First-principles data

formula  space group  system  functional  remark  result  measured
Ta2VSe6  C2/m  -  r2SCAN+rVV10  -  volume 23 Å³/atom  -
stannite-type CuZn2InSe4  -  -  r2SCAN+rVV10  -  density 5.57 g/cm³; energy above competing phases 5 meV/atom; cohesive energy 3.30 eV/atom  -
ordered Ge0.75Si0.25  P-4m2  -  r2SCANh  -  magnetic moment 0.0 μB/atom  -
CuAlTe2  I-42d  temperature: 300  Boltzmann equation in PBEsol  -  mean lattice thermal conductivity at 300 K by the Boltzmann equation in PBEsol 11.74 W/(m K); lattice thermal conductivity in its worst direction at 300 K by the Boltzmann equation in PBEsol 11.61 W/(m K); ratio of the best direction's lattice thermal conductivity to the worst's at 300 K by the Boltzmann equation in PBEsol 1.02; mean width of the phonons, as a share of their frequency, at 300 K by the Boltzmann equation in PBEsol 1.01 %; share of the lattice thermal conductivity that is tunnelling between modes at 300 K by the Boltzmann equation in PBEsol 0.88 %  thermal conductivity = 0.0325 W/(cm K) (chalcopyrite)
molybdenum trioxide  Pbcn  -  HSE06  without LO-TO splitting  highest zone-center phonon 1080 cm-1  MoO3 (orthorhombic alpha, Pnma): highest zone-centre phonon = 996 cm⁻¹ (300 K, micro-Raman)
La3AlO6  Cmc21  -  HSE06  -  theoretical least direct gap 5.87 eV  -
Mn8Co  I4/mmm  (301) surface  r²SCAN  -  work function 4.4 eV  -
WCoB  Pnma  -  anisotropic Eliashberg theory in PBEsol  -  superconducting temperature by anisotropic Eliashberg theory 0.0 K  -
La2Ag3Zn  Cm  (11-2) surface  r²SCAN  -  surface energy 0.9 J/m2  -
MgHgSi2P4  I-4  -  r2SCANh  without LO-TO splitting  highest zone-center phonon 489 cm-1  -
Cu3MgFe2O8  C2/m  temperature: 300, grain: 20  r2SCAN+U  without scattering by electrons or spins  lattice thermal conductivity in its best direction at 300 K by the Boltzmann equation in r2SCAN+U 19.39 W/(m K); mean lattice thermal conductivity with one isotope of each element at 300 K by the Boltzmann equation in r2SCAN+U 17.87 W/(m K); lattice thermal conductivity along a at 300 K by the Boltzmann equation in r2SCAN+U 15.22 W/(m K); lattice thermal conductivity along b at 300 K by the Boltzmann equation in r2SCAN+U 19.39 W/(m K); lattice thermal conductivity along c at 300 K by the Boltzmann equation in r2SCAN+U 18.60 W/(m K)  -
Pb2PtO6  Pnnm  -  r²SCAN  -  theoretical least direct gap 0.44 eV  -
Pr2AgSi3  P6/mmm  -  r²SCAN  -  shear modulus 63 GPa; Young's modulus 155 GPa  -
Sr3Al2N4  Pnna  start: r²SCAN  G0W0 from r2SCAN  -  least direct gap by G0W0 from r2SCAN 3.49 eV; excess of the least direct gap over the band gap by G0W0 from r2SCAN 0.07 eV  -
BaCoO2  P3121  -  r2SCAN+U  -  volume 17 Å³/atom  volume = 16.62 Å³/atom (diffraction)
L12-ordered Cu3Ag  -  -  r²SCAN  -  resistivity at 300 K of a square wire 8 nm wide in r2SCAN, with any correction for spin-orbit coupling 11.7 μΩ cm; Drude lifetime of the electrons at 300 K 26.7 fs; phonon-limited resistivity at 77 K by Ziman's formula in r2SCAN, with any correction for spin-orbit coupling 0.43 μΩ cm; plasma energy in r2SCAN 8.53 eV; rise of the phonon-limited resistivity with temperature at 300 K in r2SCAN, with any correction for spin-orbit coupling 0.356 % per K; ratio of the highest to the lowest resistivity by direction in r2SCAN, with any correction for spin-orbit coupling 1.00  -
Hf2ZrN4  Cmcm  -  r²SCAN  -  lattice thermal conductivity along a at 300 K by the Boltzmann equation in r2SCAN 19.64 W/(m K); lattice thermal conductivity along b at 300 K by the Boltzmann equation in r2SCAN 9.60 W/(m K); lattice thermal conductivity along c at 300 K by the Boltzmann equation in r2SCAN 8.22 W/(m K); free path beyond which half of the heat is carried at 300 K by the Boltzmann equation in r2SCAN 18.3 nm; mean lattice thermal conductivity with one isotope of each element at 300 K by the Boltzmann equation in r2SCAN 12.64 W/(m K); share of the heat-carrying phonons' scattering that is by four-phonon collisions in r2SCAN at 300 K 10.8 %  -
Sc2AsTe  R-3m  -  derived from Eliashberg theory (on r2SCAN's linear response, with PBEsol's spin-orbit correction)  -  thermodynamic critical field at 0 K 0 mT  -
BaVTeO6  P-31c  -  r2SCAN+rVV10  -  largest atomic moment 0.77 μB; magnetisation 0.00 T; lead of parallel spins over the best other order -10 meV per magnetic atom  -
Ni2BiS  Pmma  -  r2SCAN, for the best-conducting or the mean polarisation  above a zero of ε1 at 1.54 eV that is too damped to count  energy of the lowest plasmon for the best-conducting or the mean polarisation 18.48 eV  -
SrPdCu  Imma  -  r²SCAN  -  volume 19 Å³/atom  -
ZnAlPS  Pmn21  temperature: 300  Boltzmann equation in the hybrid HSE06  -  mean lattice thermal conductivity in HSE06 at 300 K 17.33 W/(m K); lattice thermal conductivity in its worst direction at 300 K by the Boltzmann equation in HSE06 15.31 W/(m K); ratio of the best direction's lattice thermal conductivity to the worst's at 300 K by the Boltzmann equation in HSE06 1.22; mean width of the phonons, as a share of their frequency, in HSE06 at 300 K 1.0 %; share of the lattice thermal conductivity that is tunnelling between modes at 300 K by the Boltzmann equation in HSE06 0.50 %  -
Ta3Sn  Pm-3n  (310) surface  r²SCAN  -  surface energy 2.2 J/m2  -
Co13Ni16  I-43m  -  r2SCAN, Reuss's bound at 300 K  -  Reuss bulk modulus at 300 K by r2SCAN 204.2 GPa  -
(110)-oriented FeCo4Ni4 surface  I4/mmm  -  r²SCAN  -  work function 4.5 eV  -
(001)-oriented Nb13In3 surface  Amm2  -  r²SCAN  -  surface energy 1.8 J/m2  -
Zr4ZnGa3  Imm2  -  r²SCAN  -  volume 19 Å³/atom  -
Ti2V2C3  C2/m  (101) surface  r²SCAN  -  work function 4.0 eV  -
Pd8Se  I4/mmm  -  r2SCAN+rVV10  -  magnetic moment 0.0 μB/atom  -
β-Li2TiO3  C2/c  -  HSE06  without LO-TO splitting  highest zone-center phonon 755 cm-1  -
CaCu2Ga2  P4/nmm  -  r²SCAN  -  bulk modulus 80 GPa  -
SrZnPF  P4/nmm  -  r²SCAN  -  lattice thermal conductivity in its best direction at 300 K by the Boltzmann equation in r2SCAN 6.76 W/(m K)  -